- orthorhombic Hf2Zr3Rh3(100) in Immm, 5.1 Å film: HSE06 calculated energy band gap 0.00 eV
- CuPdBiSe3 in P212121, (010) surface, 11.9 Å film: HISS calculated energy band gap 1.02 eV
- orthorhombic BaLaNO(010) in Pca2_1, 8.6 Å film: TASK (remark: doubtful: the result may have an error that comes from the set-up or the analysis) calculated energy band gap 0.82 eV
- orthorhombic CuSn2(001) in Pnma, 11.7 Å film: HISS+SOC calculated energy band gap 0.00 eV
- rhombohedral Pb2TaRuO6 in R-3: r2SCAN+rVV10 calculated energy band gap 0.00 eV
- monoclinic BaAu2Al3(110) in C2/m, 12.5 Å film: r2SCAN calculated energy band gap 0.00 eV
- trigonal Ba2MgSn6(11-20) in P-3m1, 13.9 Å film: HSE06 calculated energy band gap 0.00 eV
- tetragonal Mn2Co4Au2N in I4/mmm: PBEsol calculated energy band gap 0.00 eV
- CaAuGa, (100)-oriented film, about 8 Å thick (on the ordered crystal's own axes), with Sr for the outermost Ca: HSE06 calculated energy band gap 0.00 eV
- SnSe2 in R-3m, sheet, 1 layer: HSE06+D3 calculated energy band gap 1.56 eV; vs experimental value: bulk SnSe2 (P-3m1): band gap 1.0 eV
- CaPd2Sn, (100) film, about 8 Å thick (on the ordered crystal's own axes), with Pb for the outermost Sn: HSE06 calculated energy band gap 0.00 eV
- monoclinic CsCdInP2 in C2/m: rev-vdW-DF2 calculated energy band gap 0.45 eV
- Zr3Ga3Al, (100)-oriented film, about 10 Å thick (on the ordered crystal's own axes), with Ge for the outermost Al: LDA calculated energy band gap 0.00 eV
- SrZn2Ge2 in P4/nmm: LDA calculated energy band gap 0.00 eV; vs experimental value: SrZn2Ge2 (I4/mmm): band gap 0 eV (metallic, no gap)
- monoclinic MoGaO3(010) in C2/c, 9.1 Å film: PBEsol (remark: not the ground state; doubtful: the cell's symmetry or starting geometry may have kept it from a lower structure) calculated energy band gap 0.21 eV
- tetragonal TiNi2Al5 in I4/mmm: HSE12s calculated energy band gap 0.00 eV